Ge3Si in P63mc, -0.8% biaxial strain in the (0001) plane | PBEsol | out-of-plane strain normal to (0001) 0.290 %
Pb₂Se₅Sn₈Te₅ in Cm | HSE06 | calculated band-gap energy 0.34 eV
BiGeSbTe₄ in I4̄m2 | PBE (remark: without LO-TO splitting) | highest phonon wavenumber at q = 0 (without LO–TO splitting) 101 cm-1
SeTe₃VW in P3m1 | rev-vdW-DF2 | average volume per atom 24.0 Å³ per atom
CaO₆PbZr₂ in P4/mmm | r²SCANh | calculated lowest direct band-gap energy E_dir 4.016 eV
Ge₃Se₃SnTe in Pm, (001) plane strained biaxially by +2.4%, remaining dimensions unchanged | rVV10 | mh* (harmonic average over directions) 0.498 m_0
CuAu-ordered InGaP2 in P-4m2, +1% biaxial strain in the (001) plane | GFN1-xTB (tight binding) | strain energy Es 1.383 meV per atom | average in-plane normal stress (+ tensile, − compressive) 0.917 GPa
HfN₃Zr₂ in P2₁/m | MACE-MPA-0 (machine-learned potential) | formation energy per atom -1.78 eV atom⁻¹
AlB2-type B₂Lu, biaxially strained by -0.5% in the (0001) plane | r2SCAN | average DOS within approximately ±0.2 eV of the Fermi level 0.264 states/eV per atom | mean magnitude of the group velocity on the Fermi surface 7.242 10⁵ m/s | strain energy Es 1.040 meV per atom | average in-plane normal stress (+ tensile, − compressive) -2.393 GPa
In2GaSb2As in Imm2 | PBEsol | ρ 5.617 g/cm^3 | mean NN distance 2.667 angstrom | lattice parameter a 4.413 angstrom | unit-cell edge length b 4.437 angstrom | c 18.66 angstrom | average of the 4 shortest interatomic distances from the As site 2.611 angstrom
As₂NiO₆ in P3̄1m, biaxially strained by +1% in the (0001) plane | MACE-MPA-0 (machine-learned potential) | average volume per atom 10.4 Å³ per atom
MoNb₂ in P3̄m1 | PBEsol | average DOS within approximately ±0.2 eV of the Fermi level 0.846 states/eV per atom
HfNbP₂ in P6̄m2, +1.5% [11̄00] uniaxial strain | MACE-MPA-0 (machine-learned potential) | strain energy Es 1.133 meV per atom | uniaxial stress σ (positive in tension) 1.448 GPa
Co₃GeSi₂Ti₃ in P6̄ | PW91 | calculated band-gap energy 0.00 eV
HgPbTe₂ in R3̄m, at p = 4 GPa | PET-OMat-S (machine-learned potential) | average volume per atom 29.6 Å³ per atom
diamond (C), -1% [001] uniaxial strain | PBE | calculated band-gap energy 3.87 eV; vs lab value: unstrained C (diamond, Fd-3m): band gap 5.4 eV (0 K)
Ge₂Sc₂Te₅ in P3̄m1 | rev-vdW-DF2 | average volume per atom 28.5 Å³ per atom
PbHfO2S in P4/mmm, at 3 GPa | LDA | calculated lowest direct band-gap energy E_dir 1.207 eV
w-BN in P6₃mc, biaxially strained by +2% in the (101̄0) plane | LAK | strain energy Es 14.39 meV per atom | average in-plane normal stress (+ tensile, − compressive) 19.33 GPa
AuLiSb in P4₂/mmc | PET-OMat-S (machine-learned potential) | average volume per atom 22.8 Å³ per atom
CoNiPt₂Si₄ in Pm | LDA | average DOS within approximately ±0.2 eV of the Fermi level 0.271 states/eV per atom
eta-Cu₂In | PBEsol | formation energy per atom 0.06 eV atom⁻¹; vs lab value: formation enthalpy -24 kJ/mol (η)
Co₃FeMnNi₃ in P4̄m2, biaxially strained by -1% in the (001) plane | MEAM (force field) | strain energy Es 1.818 meV per atom | average in-plane normal stress (+ tensile, − compressive) -2.634 GPa
CN₄Si₂ in Aea2, biaxially strained by +2.4% in the (001) plane | PW91 | average volume per atom 14.1 Å³ per atom
hexagonal GePd₂ in P6̄2m, biaxially strained by -1.5% in the (0001) plane | PBE | average DOS within approximately ±0.2 eV of the Fermi level 0.232 states/eV per atom | strain energy Es 2.734 meV per atom | average in-plane normal stress (+ tensile, − compressive) -1.730 GPa
CuIrW₂ in Pmm2, using the W₂IrPt cell parameters | PBEsol | average DOS within approximately ±0.2 eV of the Fermi level 0.692 states/eV per atom | mean magnitude of the group velocity on the Fermi surface 3.837 10⁵ m/s
Ba2AlNbO6 in Fm-3m | MACE-MPA-0 (machine-learned potential) | Hill-averaged shear modulus GH 93.32 GPa | Hill-averaged Young's modulus 234.1 GPa | Poisson's ratio from the Hill-averaged bulk and shear moduli 0.254 | vL (polycrystal) 6.735 km s⁻¹ | shear sound speed (polycrystalline) 3.867 km s⁻¹ | θD from elastic constants 543.1 K
Ni₃RuSi₈ in C2/m | PBE | formation energy per atom -0.37 eV atom⁻¹
AsSb in R3m | LDA | calculated band-gap energy 0.00 eV; vs lab value: band gap 0 eV (metallic, no gap)
Br₄MgSr in R3̄m | PBE | mh* (harmonic average over directions) 1.203 m_0
PdPtSi₄Ti₂ in Pm, biaxially strained by -1.2% in the (100) plane | rVV10 | average DOS within approximately ±0.2 eV of the Fermi level 0.492 states/eV per atom | strain energy Es 1.373 meV per atom | average in-plane normal stress (+ tensile, − compressive) -0.818 GPa
GaInN₃Y in P3m1, using the YScInN₃ cell parameters | r²SCAN+rVV10 | mh* (harmonic average over directions) 0.668 m_0